DFT-HSE06 gives rock-salt sodium chloride (Fm-3m) a calculated bandgap of 6.46 eV. Experimentally, NaCl (Fm-3m) has a band gap of 8.5 eV (rock-salt, approximate).

DFT-r2SCAN predicts that In2Sb2S3Se3 (R3m) (at 1 GPa) (remark: doubtful) has a CBM effective mass of 0.25 m₀.

revPBE predicts that a two-dimensional crystal of Sn2Pt2S4Te3Se (+4.5% uniaxial strain along a shortest lattice vector) (remark: doubtful) has a work function φ of 4.58 eV.

DFT-r2SCAN gives Ge3Si5 (Pmm2) (+3% biaxial strain in the (001) plane, other dimensions held) a calculated bandgap of 0.42 eV.

DFT (LDA) predicts that NbAs (I41md) (on the lattice of NbP) has a K0 of 281 GPa. Measurements on NbAs (tetragonal, I41md) find a bulk modulus of 179.6 GPa (powder, 300 K, high-pressure XRD).

DFT-PBEsol predicts that Cr2OSe (R-3m) (on the lattice of Mn2OSe) has a nearest-neighbor distance averaged over all atoms of 2.304 angstrom and a mean distance d_avg of the 3 nearest atoms from the Cr site of 2.235 angstrom.

MACE-MPA-0 (machine-learned potential) predicts that Ga7BAs8 (Pm) has a volume per atom of 22.5 Å3/atom.

DFT (LDA) predicts that cubic perovskite lead metastannate (at 4 GPa) has a volume per atom of 12.7 Å3/atom. As measured, PbSnO3 (Fd-3m) at ambient pressure has a volume of 15.39 Å³/atom (diffraction).

DFT-PBEsol predicts that InGaAlAs3 (Imm2) (remark: without LO-TO splitting) has a highest-frequency Γ mode without LO–TO splitting of 358 cm^-1.

DFT-PBEsol gives AgAlO2 (silver aluminate) (R-3m) a density of 6.676 g/cm³, a nearest-neighbor distance averaged over all atoms of 2.079 angstrom, an a of 2.859 angstrom, a lattice constant c of 17.59 angstrom and a mean distance d_avg of the 12 nearest atoms from the Ag site of 2.707 angstrom. Experimentally, it has a = 2.887, c = 18.316 Å (3-layer polytype, powder XRD).

DFT-PBEsol gives CrMoO6 (Pmm2) an enthalpy of formation of -1.73 eV/atom.

PET-OMat-S (machine-learned potential) predicts that Mo3Co (Pm-3n) (remark: without LO-TO splitting) has a highest-frequency Γ mode without LO–TO splitting of 290 cm^-1.

DFT (LDA) gives β-cristobalite silica (Fd-3m) a calculated bandgap of 5.29 eV. Experimentally, SiO2 (α-quartz, P3121) has a band gap of 8.9 eV.

TPSS gives double perovskite LiLa2RuO6 a net magnetic moment μ of 0.30 μ_B/atom.

PET-OMAD-S (machine-learned potential) gives NbAl2 (I4/mmm) a volume per atom of 16.2 Å3/atom.

DFT-PBE predicts that rhombohedral cesium germanium tribromide (+2% biaxial strain in the (0001) plane) has a ΔE vs. the undeformed cell of 1.248 meV per atom and an average in-plane normal stress (+ tensile, − compressive) of 0.267 GPa.

PET-MAD-S 1.6 (machine-learned potential) predicts that Hf5CN4 (C2/m) has a K0 of 224 GPa.

DFT (LDA) gives a two-dimensional crystal of Ge2PBr a CBM effective mass of 0.18 m₀.

DFT-PBE gives EuSnN2 (P3m1) (+1.6% biaxial strain in the (0001) plane) (remark: doubtful: the average over energy may be far from the value at the Fermi level itself, and can even change the other way) a D(E) averaged from about 0.2 eV below to about 0.2 eV above EF of 1.128 states/eV per atom.

DFT-PBE gives MgSnGe2Sb4 (Cm) (+3% uniaxial strain along [010]) (remark: doubtful) a ΔE vs. the undeformed cell of 5.617 meV per atom.

DFT (LDA) gives As (Pm-3m) (remark: doubtful) a mean Fermi speed of 16.12 10⁵ m/s.

DFT-PBEsol gives ZrNb5CN5 (P4mm) (-1.6% uniaxial strain along [001]) a volume per atom of 10.7 Å3/atom.

SevenNet-l3i5 (machine-learned potential) gives Sn4TaGe3 (P3m1) (remark: without LO-TO splitting) a highest-frequency Γ mode without LO–TO splitting of 225 cm^-1.

PBE+U gives LiFeS2O8 (C2/m) (at 2 GPa) a net magnetic moment μ of 0.42 μ_B/atom.

PET-OMAD-S (machine-learned potential) predicts that Li2ZnSnS4 (I-42m) (-1.5% uniaxial strain along [100]) has a volume per atom of 20.7 Å3/atom.

DFT-PBE predicts that TaNbN2 (P3m1) has a D(E) averaged from about 0.4 eV below to about 0.4 eV above EF of 0.300 states/eV per atom.

r²SCAN+D4 gives MgBe2As2 (P-3m1) a wavenumber of the lowest-lying optical phonon at the Brillouin zone centre (negative if imaginary) of 105.4 cm^-1, an ε∞ (isotropic average) of 9.366, a static refractive index n(0) averaged over directions of 3.060 and an optical anisotropy Δn (ne − no) of 0.017.

revTPSS predicts that γ-titanium aluminide (+2% uniaxial strain along [100], other dimensions held) has a D(E) averaged from about 0.2 eV below to about 0.2 eV above EF of 0.873 states/eV per atom, a mean Fermi speed of 3.779 10⁵ m/s, a ΔE vs. the undeformed cell of 3.385 meV per atom and a uniaxial stress σ (positive in tension) of 4.179 GPa.

vdW-DF-C09 gives wurtzite ZnO (P63mc) a K0 of 155 GPa. Experimentally, it has a bulk modulus of 139.4 GPa (adiabatic).

DFT-PBEsol predicts that L12 triiron aluminide (spins ferromagnetic) has a net magnetic moment μ of 1.69 μ_B/atom. As measured, Fe3Al (Fm-3m) has a saturation moment per atom of 1.3 μB.

DFT-PBE gives Mg3ReH7 (P6_3/mmc) a volume per atom of 10.0 Å3/atom.

MACE-MPA-0 (machine-learned potential) predicts that InGaAlSb3 (P3m1) (remark: without LO-TO splitting) has a highest-frequency Γ mode without LO–TO splitting of 285 cm^-1.